Crystal & Symmetry & System & Method & Remark & Highest-frequency Γ mode without LO–TO splitting [1/cm] & experimental value \\
\hline
HgZnCd₂Be₂S₆ & No. 8 & [100], [010] shear strain component = +1.5% & DFT (r2SCAN) & without LO-TO splitting & 604 & - \\
ScZnAlO4 & R3m & - & MACE-MPA-0 (machine-learned potential) & without LO-TO splitting & 665 & - \\
Pt₈Co & No. 139 & - & DFT-PBEsol & without LO-TO splitting & 186 & - \\
InP & - & - & HSEsol & without LO-TO splitting & 309 & highest zone-centre phonon 305 cm⁻¹ (zinc blende, single crystal, 300 K, Raman scattering) \\
Pd₂PtSc & No. 123 & - & hybrid DFT (HSE06) & without LO-TO splitting & 206 & - \\
4H-Ag & No. 194 & +2% (0001) biaxial strain, out-of-plane dimension fixed & DFT (r2SCAN) & without LO-TO splitting & 156 & - \\
B1 ZnSe & - & (001) plane strained biaxially by +3% & HSE03 & without LO-TO splitting & 112 & unstrained ZnSe (zinc blende, F-43m): highest zone-centre phonon 205 cm⁻¹ (powder, 300 K, Raman scattering) \\
Ge2Sn5Si & Cmm2 & +3% biaxial strain in the (001) plane & SevenNet-0 (machine-learned potential) & without LO-TO splitting & 310 & - \\
Sn₂PbCdTe₄ & No. 10 & - & DFT-PBEsol & without LO-TO splitting & 118 & - \\
La₂Ge₂Se & No. 166 & 6 GPa & DFT (r2SCAN) & without LO-TO splitting & 206 & - \\
GaCl & No. 63 & uniaxially strained by +1.6% along [001] & rVV10 & without LO-TO splitting & 285 & - \\
ScAlCO & P63mc & +1.6% uniaxial strain along [1-100] & DFT-PBEsol & without LO-TO splitting & 800 & - \\
CaMgTe2 & R-3m & - & DFT (LDA) & without LO-TO splitting & 251 & - \\
Lu₂OSeF₂ & No. 166 & (112̄0) plane strained biaxially by -2% & DFT-PBEsol & without LO-TO splitting & 549 & - \\
BaSr3Zn4In4 & Pm & - & DFT-PBEsol & without LO-TO splitting & 156 & - \\
Zr₃S₄Te₂ & No. 156 & - & rVV10 & without LO-TO splitting & 309 & - \\
InLa₃O & No. 123 & - & MACE-MPA-0 (machine-learned potential) & without LO-TO splitting & 283 & - \\
Mg₄KP₃ & No. 166 & - & DFT-PBEsol & without LO-TO splitting & 397 & - \\
Bi₃SbO₂S₄ & No. 8 & - & MACE-MPA-0+D3(BJ) (machine-learned potential) & without LO-TO splitting & 504 & - \\
Ti2TaSb & P4/mmm & - & DFT (LDA) & without LO-TO splitting & 261 & - \\
Al₂W & No. 63 & 3 GPa & hybrid DFT (HSE06) & without LO-TO splitting & 444 & - \\
Al₂Mo₂Ti & No. 127 & - & DFT-PBEsol & without LO-TO splitting & 502 & - \\
AuAgSr₂O₄ & No. 12 & (100) plane strained biaxially by +0.5% & DFT (r2SCAN) & without LO-TO splitting & 549 & - \\
InCsO₂ & No. 160 & - & PET-OMAD-S+D3(BJ) (machine-learned potential) & without LO-TO splitting & 457 & - \\